Simulation summary

## (110) YScIrZn surface in F-43m, No. 216, d_slab = 7.1 Å
PET-OMAD-S (machine-learned potential) results
specific surface energy: 1.23 J/m²

## Zr3TiMo4Ge4 in Pm
DFT (r2SCAN) results
heat of formation: -0.61 eV/atom

## Li2CuSn2, (001)-oriented slab, thickness of about 10 Å, with substitution of the outermost Li by Zn
hybrid DFT (HSE06) results
remark: doubtful
average DOS within approximately ±0.2 eV of the Fermi level: 0.424 states/eV per atom

## Ti2NbZn in I4/mmm, No. 139, neutral Ti on the Zn site (TiZn), 36-atom cell, μi = μi(pure element)
hybrid DFT (HSE06) results
remark: doubtful: it includes the strain energy of another functional's geometry
E_form: 0.76 eV

## HfTa4N4 in I4/m, No. 87
SG4 results
average DOS within approximately ±0.4 eV of the Fermi level: 0.405 states/eV per atom

## In2Al3P4Sb in Cm, No. 8
DFT (r2SCAN) results
a: 13.44 Å
lattice parameter b: 4.091 Å
cell length c: 9.989 Å

## UPS in P4/nmm, No. 129, substitutional Sb impurity at the S site (SbS), x_Sb = 6.25%
hybrid DFT (HSE06) results
net μ_spin per cell: 35.09 μ_B
maximum local spin moment: 2.156 μ_B

## Sn6PbGeSi4 in C222
DFT (r2SCAN) results
average DOS within approximately ±0.4 eV of the Fermi level: 0.044 states/eV per atom
mixing energy relative to Sn3GeSi2 and Sn3PbSi2 in the I-4m2 structure: 5.285 meV/atom

## tantalum dioxide in I41/a, No. 88
DFT (r2SCAN) results
calculated minimum direct band gap: 0.733 eV
experiment: TaO2 (P42/mnm): band gap = 0.3 eV (film, spectroscopic ellipsometry)

## (100) ordered Hg0.6Zn0.4Te surface in I-4m2, No. 119, d_slab = 4.5 Å
hybrid DFT (HSE06) results
calculated minimum direct band gap: 2.188 eV

## Ag2WSe4, substitutional Ta impurity at the W site (TaW) in a sheet, 1 in every 4 substituted
N12-SX results
remark: doubtful
net μ_spin per cell: 0.999 μ_B

## Y2RuNi3P4 in P-4m2, neutral P vacancy (site 1 of 3), 30-atom cell
DFT (r2SCAN) results
average displacement of first-nearest-neighbor atoms away from the defect site: 0.053 Å
maximum host-atom displacement: 0.154 Å

## TaW2B4 in Immm
hybrid DFT (HSE06) results
average DOS within approximately ±0.2 eV of the Fermi level: 0.254 states/eV per atom

## Sr3CaS4 in Cmmm, P substituting for S (next to 1 Ca and 5 Sr), 1 in 16
DFT (r2SCAN) results
calculated maximum gap around the Fermi energy: 1.605 eV
calculated electronic gap between occupied and empty levels: 0.598 eV

## Ti2Ta3Si4 in P21/c
DFT (r2SCAN) results
average volume per atom: 15.6 A^3/atom

## Fe9Al2In10 in C2
DFT (PBEsol) results
average distance d_avg from Al to the 6 nearest atoms: 2.622 Å
average distance d_avg from In to the 6 nearest atoms: 2.742 Å

## Ag3Al4 in R-3m, (11-20) surface, 4.4 Å film
DFT (PBEsol) results
remark: doubtful: the cells may differ in a second way, such as a distortion that only some of them made, so their differences needn't come from the stated change
electron work function: 4.35 eV

## Ge9Si2C in P3m1, P substituting for Si (site 2 of 2), 1 in 6
PBEsol+D3(BJ) results
average DOS within approximately ±0.4 eV of the Fermi level: 0.159 states/eV per atom

## V5B2C in I4/mcm, No. 140
LAK results
average DOS within approximately ±0.4 eV of the Fermi level: 0.427 states/eV per atom

## Ta6WMo in I4/mmm, neutral Mo vacancy, 32-atom cell
hybrid DFT (HSE06) results
average DOS within approximately ±0.4 eV of the Fermi level: 0.875 states/eV per atom

## CuAgZnSiSe2Te2 in C2, No. 5
DFT (r2SCAN) results
remark: doubtful
hole effective mass (harmonic mean over directions): 0.208 m_0

## La4SbTe7 in P-4m2, No. 115
DFT (r2SCAN) results
a: 4.527 Å
cell length c: 18.83 Å

## ordered Cd0.5Hg0.5Te in Fdd2, No. 43
Stillinger-Weber (force field) results
average volume per atom: 33.8 A^3/atom

## SrCa3Zn2 in P4mm, (110) surface, 10.5 Å film
BLYP results
remark: doubtful: it includes the strain energy of another functional's geometry
specific surface energy: 0.54 J/m²